DFT results

[r²SCAN] Cu3TaO4 (I-4, No. 82): atomic volume = 13.0 Å3/atom
[r²SCAN] CuInO (Cc, No. 9): calculated density = 7.78 g/cm^3, signed distance to the hull of all other phases (positive above) = 77 meV/atom, atomization energy per atom = 4.01 eV per atom, Fermi-level density of states = 0.11 per eV per atom
[r²SCAN+U] CuCoInO4 (Cm): total magnetic moment per atom = 0.00 μB/atom
[r²SCAN, harmonic] BiAlO3 (P212121, No. 19): softest optical mode frequency at the Γ point (r2SCAN, negative for an unstable mode) = 34 cm-1, r2SCAN frequency of the highest-lying Γ phonon before the LO-TO correction = 831 cm-1, lowest r2SCAN phonon frequency at zone-boundary points q = G/2 (negative if imaginary) = -13 cm-1, wavenumber of the largest imaginary mode at the r²SCAN level (written as negative, 0 if absent) = -13 cm-1, maximum phonon frequency (r2SCAN) = 867 cm-1
[r²SCAN] CaY2CrFe2C6 (Amm2): largest atomic magnetic moment = 1.97 Bohr magnetons, spontaneous magnetization = 0.41 T, modulus of the electron spin polarization P(EF) = 17 %, energy by which FM order is favored over the best competing order = 28 meV per magnetic atom
[r²SCAN] CaC2 (P-1, No. 2), (1-11) facet: IP = 3.20 eV
[r²SCAN+rVV10] FeIn2SiSe6 (P-1, No. 2): largest atomic magnetic moment = 3.26 Bohr magnetons, spontaneous magnetization = 0.00 T, energy by which FM order is favored over the best competing order = -16 meV per magnetic atom
[r²SCAN] rhombohedral AlF3: shear modulus = 69.5 GPa, Young modulus = 140 GPa
[r²SCAN] BaY3InSi2 (Pmc21): calculated density = 4.82 g/cm^3, signed distance to the hull of all other phases (positive above) = 33 meV/atom, atomization energy per atom = 4.44 eV per atom, Fermi-level density of states = 0.52 per eV per atom
[r²SCAN] YCo (P63/mmc, No. 194), (11-20) facet: surface energy σ = 1.47 J m⁻²
[r²SCAN] CaCdVO3Te (P21) (remark: the magnetic order is undecided): largest atomic magnetic moment = 1.46 Bohr magnetons, spontaneous magnetization = 0.09 T, modulus of the electron spin polarization P(EF) = 53 %, energy by which FM order is favored over the best competing order = 0.0 meV per magnetic atom
[r²SCAN] TiGeRuO6 (Pc): ΔHf = -2.09 eV per atom
[r²SCAN] FrRbRaSrBi2 (Pmc21, No. 26): ΔHf = -0.84 eV per atom
[the learned potential PET-MAD, at its own relaxed structure and not DFT's] Sr7Sn2O9 (P-3, No. 147): mean atomic volume of the MLFF-optimized structure = 17.69 Å3/atom, E_f (MLIP energies, MLIP-relaxed geometries) = -2.581 eV per atom, ΔE_MLIP vs. competing phases (all phases MLIP-relaxed) = 114 meV/atom
[r²SCAN+U] LiNbO3-type FeGaO3 (R3c, No. 161): ΔHf = -1.91 eV per atom
[r²SCAN] Cu2MoO5 (C2/c): ΔHf = -1.32 eV per atom
[PBEsol] Sc2V2SnGe (I4mm, No. 107): total magnetic moment per atom = 0.00 μB/atom
[r²SCAN+rVV10] ScIn3Se6 (P-31m, No. 162): atomic volume = 28.1 Å3/atom
[r²SCAN+U] SrMnGa2O6 (P21/c, No. 14): largest atomic magnetic moment = 2.71 Bohr magnetons, spontaneous magnetization = 0.00 T, energy by which FM order is favored over the best competing order = -2 meV per magnetic atom
[optB86b-vdW] Na4Ba2Pb2Te3 (R-3m, No. 166): calculated density = 5.01 g/cm^3, signed distance to the hull of all other phases (positive above) = 18 meV/atom, Fermi-level density of states = 0.06 per eV per atom
[r²SCAN+rVV10] HfSnMoTe6 (P3, No. 143): ΔHf = -0.46 eV per atom
[HSE06] Zn2NiO3 (P-3m1, No. 164): ΔHf = -1.43 eV per atom
[HSE06] Ta2NbO8 (P-1, No. 2): theoretical bandgap energy = 3.82 eV
[r²SCAN] FeIr (P4/mmm, No. 123), ISPIN = 1: atomic volume = 12.2 Å3/atom
[r²SCAN+rVV10] VSbF8 (P21/c): theoretical bandgap energy = 2.19 eV
[r²SCAN] CuRuO3 (P-1, No. 2): ΔHf = -0.98 eV per atom
[r²SCAN] Cu3ZrO4 (P21/c, No. 14): calculated density = 6.09 g/cm^3, signed distance to the hull of all other phases (positive above) = 82 meV/atom, atomization energy per atom = 5.30 eV per atom, Fermi-level density of states = 0.09 per eV per atom
[r²SCAN0] Li2Ca2NdYF12 (Pc, No. 7) (remark: 4f levels left out): theoretical bandgap energy = 11.72 eV
[PBEsol] Sc2VN3 (Immm): ΔHf = -1.74 eV per atom
[r²SCAN+U] MgCoPdO3 (P21/m, No. 11): calculated density = 6.48 g/cm^3, signed distance to the hull of all other phases (positive above) = 89 meV/atom, Fermi-level density of states = 0.07 per eV per atom
[r²SCAN] Pa (Pm-3n, No. 223): atomic volume = 24.3 Å3/atom [observed: Pa (I4/mmm): volume = 24.94 Å³/atom (diffraction)]
[HSE06] Sn3GeS4 (R3, No. 146): theoretical bandgap energy = 2.05 eV [observed: Ge0.25Sn0.75S (Pnma): band gap = 1.27 eV (nanostructure, diffuse reflectance)]